First-principles data

| Formula | Symmetry | Case | lab value | Method | Remark | Result |
|---|---|---|---|---|---|---|
| Cu₂GeSiY | I4mm | - | - | DFT (PBEsol) | - | crystal density 6.671 g/cc; avg. NN distance r_NN 2.491 Å; lattice parameter along the a axis 3.966 Å; lattice constant c 10.02 Å; average distance from the Cu site to its 4 nearest neighbors 2.379 Å |
| 1T-Se₂Sn | P3̄m1 | +3% isotropic strain within the (0001) plane | unstrained Se2Sn (P-3m1): smallest direct gap = 1.62 eV (optical measurement) | GW (G0W0@HSE06) | - | computed minimum direct energy gap 1.248 eV |
| Mg2CuAlSe4 | I-42m | - | - | AM05 | - | computed minimum direct energy gap 1.434 eV |
| Hf₂SSe₅Zr | P3m1 | at the lattice parameters of Hf₂TiSSe₅ | - | rVV10 | without LO-TO splitting | top zone-centre optical mode 299 1/cm |
| BaPdZn₂ | R3̄m | +2.4% isotropic strain within the (0001) plane | - | DFT (r2SCAN) | - | volume per atom 24.9 Å3/atom |
| AuNb | Pmma | at the lattice parameters of NbPt | - | PBEsol+DMFT | - | largest long-lived d-shell local moment in the paramagnetic state 0.116 μ_B; largest equal-time local magnetic moment of any d shell 1.747 μ_B; mass enhancement factor 1.117 |
| MoTi₃ | Immm | - | - | hybrid DFT (HSE06) | doubtful: it includes the strain energy of another functional's geometry | heat of formation -0.03 eV/atom |
| B₂MoSc | Amm2 | - | - | SevenNet-l3i5 (machine-learned potential) | - | wavenumber of the lowest-lying optical phonon at the Brillouin zone centre (negative if imaginary) 213.2 1/cm |
| Ba2Au4ZnGaIn2 | C222 | +2% biaxial strain in the (001) plane | - | DFT (r2SCAN) | without LO-TO splitting | top zone-centre optical mode 150 1/cm |
| La2SeF2Cl2 | R-3m | +2.4% uniaxial strain along [1-100] | - | HSE06+D3(BJ) | without LO-TO splitting | top zone-centre optical mode 327 1/cm |
| AgCNO | P2₁/m | - | volume = 14.89 Å³/atom (diffraction) | DFT (LDA) | - | volume per atom 13.3 Å3/atom |
| ordered AlP₀.₅As₀.₅ | R3̄m | - | - | DFT (PBEsol) | - | heat of formation -0.22 eV/atom |
| NaCdBi | F-43m | - | - | SCAN+rVV10 | - | volume per atom 28.8 Å3/atom |
| BMgPtRh₂ | P4/mmm | - | - | TM | - | volume per atom 13.7 Å3/atom |
| B2 MnNi | - | -1.6% [110] uniaxial strain | unstrained MnNi (L1_0, P4/mmm): band gap = 0 eV (a metal, no gap) | r2SCAN-L | - | computed VBM–CBM gap 0.00 eV |
| Cl₂Rb | C2/m | - | - | BEEF-vdW | - | computed VBM–CBM gap 2.44 eV |